formula & space group & system & measured & theory & remark & result \\
\hline
trigonal In$_2$GaSbAs$_2$ & P3m1 & - & - & DFT-PBE & - & volume 30 Å³/atom \\
orthorhombic ZnAs & Pbca & - & - & DFT-PBE & - & energy of formation -0.1 eV/atom \\
beta-SrSi$_2$ & - & - & - & DFT-PBE & - & density of states within about 0.4 eV of the Fermi level 0.306 states/eV per atom \\
trigonal SrGa$_2$H$_2$ & P-3m1 & neutral Sr vacancy, cell size N$_{atoms}$ = 30 & - & r2SCAN+D4 & - & density of states within about 0.4 eV of the Fermi level 0.140 states/eV per atom \\
rhombohedral SnBiSbTe$_4$ & R3m & - & - & DFT-PBE & - & calculated band gap 0.2 eV \\
Ba2GeSe2Te2 & P21/m & - & - & HSE06@PBE & - & calculated band gap 1.6 eV \\
monoclinic In$_2$AlGaAs$_3$Sb & Pm & - & - & DFT-PBEsol & - & bulk modulus 57 GPa \\
ordered In$_{0.25}$Ga$_{0.25}$Al$_{0.5}$P & P3m1 & (11$\bar{2}$0) slab, 9.8 Å thick & - & HSE06@PBE & - & calculated smallest direct gap 2.408 eV \\
tetragonal TiNbRu$_4$Al$_2$ & P4/mmm & Zn substitutional on Al (site 1 of 2), 1 out of 8 & - & DFT-r2SCAN & - & lattice constant a 4.319 Å; lattice constant c 6.102 Å; mean distance from the doped site to its 8 nearest neighbours 2.655 Å; change in volume per atom 0.005 % \\
hexagonal KCaCO$_3$F & P-6m2 & (11-20) slab, film thickness 12.9 Å & - & WC & doubtful: it includes the strain energy of another functional's geometry & surface energy 0.5 J/m2 \\
L12 NbZn$_3$ & - & - & - & DFT-r2SCAN & - & density of states within about 0.4 eV of the Fermi level 0.333 states/eV per atom \\
GeSi3C & Cm & (010) surface, 7.1 Å film & - & DFT-PBEsol & - & ionization energy 4.9 eV \\
orthorhombic InGaN$_2$ & Pmn2$_1$ & (100) slab, film thickness 8.5 Å & - & DFT-PBEsol & doubtful: it includes the strain energy of another functional's geometry & surface energy 1.5 J/m2 \\
Bi2Sb2SeTe5 & Cm & As substituting for Bi (site 1 of 2), 1 in 6 & - & DFT-HSE06 & - & calculated widest gap near the Fermi level 0.309 eV; calculated gap between filled and empty levels 0.309 eV \\
orthorhombic WMoGeSi$_3$ & Amm2 & neutral W-on-Ge antisite defect, 36-atom supercell, referenced to the pure elements & - & DFT-PBE & - & defect formation energy 2.9 eV \\
monoclinic Ti$_3$Sn$_2$Sb$_2$ & C2/m & (110) slab, film thickness 8.0 Å & - & DFT-PBEsol & - & mean distance to the nearest neighbour 2.742 Å; distance between the film's outermost nuclei 6.035 Å; shortest distance between two atoms 2.690 Å \\
wurtzite GaN & P63mc & - & formation enthalpy = -100 kJ/mol & PET-MAD-S 1.6 (machine-learned potential) & - & energy of formation -0.7 eV/atom \\
hexagonal SnGe & P6$_3$mc & (10-10) slab, 11.2 Å slab, dangling bonds saturated with H & - & DFT-r2SCAN & - & distance between the film's outermost nuclei other than H 8.637 Å; shortest distance between two atoms other than H 2.632 Å \\
trigonal TiMoN$_2$ & P-3m1 & - & - & rVV10 & doubtful: it includes the strain energy of another functional's geometry & energy of formation -1.0 eV/atom \\
MnReS4 & P-1 & - & - & PBE+D3(BJ) & - & volume 17 Å³/atom \\
LiI & - & film, in (001) orientation,, ≈15 Å thick, Li → Ag substitution at the outermost Li sites & - & HSE06@PBE & - & calculated band gap 1.9 eV \\
rhombohedral MgCdZn$_3$S$_5$ & R3m & - & - & PET-OMat-S (machine-learned potential) & - & elastic constant C44 22.05 GPa \\
trigonal TaSi$_3$C$_4$ & P3m1 & neutral C-on-Si antisite defect (site 1 of 3), 32-atom supercell, referenced to the pure elements & - & DFT-PBE & - & defect formation energy 3.9 eV \\
NiAgCu2 & P21/m & - & - & EAM (force field) & - & volume 13 Å³/atom \\
IrCo2 & P-3m1 & (11-20) surface, 5.3 Å film & - & DFT-r2SCAN & - & net moment 1.5 μB/atom \\
rhombohedral Ca$_2$PI & R-3m & (11-20) slab, film thickness 4.3 Å & - & DFT (LDA) & - & electron affinity 2.7 eV \\
orthorhombic FeCo$_2$NiB$_2$ & Fmm2 & (110) slab, film thickness 5.4 Å & - & DFT-PBEsol & - & density of states within about 0.2 eV of the Fermi level 0.791 states/eV per atom; spin polarisation near the Fermi level -53.05 %; largest spin moment on one atom 2.493 μB \\
tetragonal SrAg$_2$Sn$_2$ & I4/mmm & - & - & DFT-PBE & - & calculated band gap 0.0 eV \\
SnC & P63mc & (10-10) surface, 6.2 Å film, hydrogen-capped & - & DFT-PBE & - & electron affinity 2.5 eV \\
In2AlGaTe4 & P3m1 & Ge substituting for Al, 1 in 4 & - & DFT (LDA) & doubtful: the moment doesn't fit the electron count, so bands are partly filled on this k-mesh & calculated gap between filled and empty levels 0.000 eV \\
alpha-Al$_2$O$_3$ & - & - & density = 3.96 g/cm³ (hexagonal close-packed oxygen (corundum)), a = 4.759, c = 12.991 Å (trigonal, 300 K) & DFT-PBEsol & - & density 3.955 g/cm³; mean distance to the nearest neighbour 1.861 Å; lattice constant a 4.774 Å; lattice constant c 13.02 Å; mean distance from Al to its 6 nearest neighbours 1.918 Å \\
orthorhombic WMoSe$_4$ & Pmmn & 2D form, layer count 1 & - & PBE+D3(BJ) & - & mean distance to the nearest neighbour 2.532 Å; height between the outermost atoms 3.360 Å; lattice constant a 3.285 Å; lattice constant b 5.690 Å \\